Computed values

crystal, space group, case, functional, remark, result, measured
TiBi2FeO6, "R-3, no. 148", -, r²SCAN, -, maximum spin magnetic moment on a single atom 3.656 μB, -
ilmenite NiTiO3, R-3, -, r²SCAN, -, maximum spin magnetic moment on a single atom 1.643 μB, "ordered moment = 2.2 μB (trigonal, for Ni, 4.2 K)"
alpha-TeVO4, -, +1.5% biaxial strain in the (100) plane, GGA-PBEsol, -, "maximum spin magnetic moment on a single atom 0.991 μB; energy difference ΔE with respect to the unstrained lattice 2.945 meV per atom; average in-plane normal stress (+ tensile, − compressive) 2.753 GPa", -
LiLa2RuO6, "C2/m, no. 12", -1.2% biaxial strain in the (001) plane, r²SCAN, -, "maximum spin magnetic moment on a single atom 2.016 μB; energy difference ΔE with respect to the unstrained lattice 2.890 meV per atom; average in-plane normal stress (+ tensile, − compressive) -2.926 GPa", "unstrained LiLa2RuO6 (P21/c): ordered moment = 2.2 μB (for Ru, give or take 0.2, by neutron diffraction)"
CmCl3, "P63/m, no. 176", +1.2% shear strain between [11-20] and [1-100], r²SCAN, -, maximum spin magnetic moment on a single atom 6.776 μB; energy difference ΔE with respect to the unstrained lattice 0.190 meV per atom; shear stress component 0.208 GPa, -
BaMnOsO6, "P312, no. 149", spins up-up-down, r²SCAN, -, maximum spin magnetic moment on a single atom 2.620 μB, -
Ba2MnB2O6, "C2/m, no. 12", spins ferromagnetic, SCAN, -, maximum spin magnetic moment on a single atom 4.551 μB, -
LiOsBi2O6, "R3, no. 146", -, HSE06, -, maximum spin magnetic moment on a single atom 2.142 μB, -
PbLaFeSnO6, "Pc, no. 7", -, vdW-DF-cx, not the ground state, maximum spin magnetic moment on a single atom 3.986 μB, -
Cr4SnS8, "F-43m, no. 216", spins up-up-down-down, LDA, -, maximum spin magnetic moment on a single atom 2.364 μB; ΔE relative to the FM-initialised state 22.68 meV per Cr atom, -
ferric antimonate, "I41md, no. 109", spins ferromagnetic, HSEsol, -, maximum spin magnetic moment on a single atom 2.847 μB, -
Li14MnCuO9, "P3, no. 143", "+3% biaxial strain in the (0001) plane, other dimensions held", HSE06, -, maximum spin magnetic moment on a single atom 4.030 μB, -
CrPd6Zn, "P4/mmm, no. 123", spins up-up-down, AM05, -, maximum spin magnetic moment on a single atom 2.480 μB, -
neptunium(IV) fluoride, "I41/amd, no. 141", -, HSE06, -, maximum spin magnetic moment on a single atom 2.594 μB, -
Na2OsCl6, "R-3, no. 148", "-1.5% biaxial strain in the (0001) plane, other dimensions held", rVV10, -, "maximum spin magnetic moment on a single atom 1.263 μB; energy difference ΔE with respect to the unstrained lattice 1.888 meV per atom; average in-plane normal stress (+ tensile, − compressive) -0.906 GPa", -
NbVI6, "P-31m, no. 162", -, r²SCAN, -, maximum spin magnetic moment on a single atom 2.459 μB, -
Y6OsO12, "R-3, no. 148", -, HSE06, -, maximum spin magnetic moment on a single atom 1.477 μB, -
Mn3Cu11, "C2/m, no. 12", -, GGA-PBEsol, -, maximum spin magnetic moment on a single atom 3.476 μB, -
GdAuOS, "Cmme, no. 67", -, r²SCAN, -, maximum spin magnetic moment on a single atom 6.754 μB, -
iron(III) oxychloride, "P2/c, no. 13", on the lattice of FeOBr, BEEF-vdW, -, maximum spin magnetic moment on a single atom 3.743 μB, -
Tl4MoS4, "P-43m, no. 215", -, AM05, doubtful, maximum spin magnetic moment on a single atom 0.000 μB, -
LaCrCl2F4, "I4/mmm, no. 139", +1% biaxial strain in the (001) plane, HSE06, -, maximum spin magnetic moment on a single atom 2.588 μB, -
Sr3NiN2O, "P4/mmm, no. 123", on the lattice of Ba3NiN2O, LDA, -, maximum spin magnetic moment on a single atom 0.889 μB, -
Tl2MnSnTe4, "I-42m, no. 121", +2% biaxial strain in the (001) plane, HSEsol, -, maximum spin magnetic moment on a single atom 4.476 μB, -
IrAlO4, "Pmmm, no. 47", Pmmm order with 50% unlike pairs, HSE06, doubtful, maximum spin magnetic moment on a single atom 0.858 μB, -
MgV5O12, "C2, no. 5", -, HSE06, -, maximum spin magnetic moment on a single atom 1.898 μB, -
Cr2Ga2SeS5, "Cm, no. 8", spins alternating (001) planes, r2SCAN+rVV10, -, maximum spin magnetic moment on a single atom 3.043 μB; energy relative to the FM-initialized state 13.22 meV per Cr atom, -
CuMnGaS3, "P1, no. 1", spins up-up-down-down, r²SCAN, -, maximum spin magnetic moment on a single atom 4.242 μB; ΔE vs. the calculation with initially parallel spins -3.532 meV per Mn atom, -
Sr2LaRuO6, P-1, -, GGA-PBEsol, -, maximum spin magnetic moment on a single atom 1.969 μB; median optical transition energy 5.750 eV, -
rhombohedral bismuth iron oxide, "R3c, no. 161", -, LMBJ, -, maximum spin magnetic moment on a single atom 4.026 μB, "ordered moment = 3.8 μB (for Fe, approximate)"
Cr2AuSe4, "Fd-3m, no. 227", spins up-up-down-down, r2SCAN+SOC, -, maximum spin magnetic moment on a single atom 2.946 μB; largest magnitude of the atomic orbital moment μ_L 0.011 μB; ΔE relative to the FM-initialised state 106.0 meV per Cr atom, -
AgCoRhF6, "P312, no. 149", -, PBEsol+U, -, maximum spin magnetic moment on a single atom 2.717 μB, -